DFT results

GGA-PBE predicts that Y2GeIBr in P3m1 has a volume per atom of 34.1 Å3/atom.

r2SCAN+rVV10 gives As2SeS in P2_1 a volume per atom of 26.2 Å3/atom.

HSEsol predicts that RbGaF4 in P4/mbm has a volume per atom of 14.5 Å3/atom.

r2SCAN+U predicts that AgMnVO4 in Pnma has a volume per atom of 12.5 Å3/atom.

GGA-PBE gives TmFeNi3B4 in Pmn21 a volume per atom of 9.8 Å3/atom.

LDA predicts that Cr3Co2GeN in Fd-3m has a volume per atom of 10.0 Å3/atom.

r2SCANh gives Ba2PrNbO6 in P2_1/c a volume per atom of 16.0 Å3/atom. In experiments on it, the volume is 15.77 Å³/atom (diffraction).

r²SCAN gives Ti3O2F5 in Immm a volume per atom of 11.5 Å3/atom.